Computed values

Ca2Co2SnSi (P21/m), 2 + 2 superlattice by r2SCAN meta-GGA (remark: doubtful: it includes the strain energy of another functional's geometry) → formation energy -0.3 eV/atom
CoNiInSb (No. 31) by HSE06 hybrid DFT (remark: doubtful: it includes the strain energy of another functional's geometry) → formation energy 0.0 eV/atom
CoRuCuAl2 (P4mm), 1 + 1 superlattice by r2SCAN+rVV10 (remark: doubtful: it includes the strain energy of another functional's geometry) → formation energy -0.3 eV/atom
KRbBr$_{2}$F$_{2}$ (No. 67), superlattice period 2 + 2 by PET-MAD-S 1.6+D3(BJ) (machine-learned potential) → formation energy -2.1 eV/atom
SrYO$_{2}$Br (No. 107) by r2SCAN meta-GGA → formation energy -3.2 eV/atom
ZrNbC (No. 156), superlattice period 3 + 3 by PET-OMat-S (machine-learned potential) → formation energy -0.5 eV/atom
TiCo (No. 221) by r2SCAN meta-GGA → formation energy -0.4 eV/atom [expt.: formation enthalpy = -82.6 kJ/mol (298 K, direct synthesis calorimetry)]
VFe$_{2}$Pt$_{2}$ (No. 12) by DFT (PBEsol) (remark: doubtful) → formation energy -0.3 eV/atom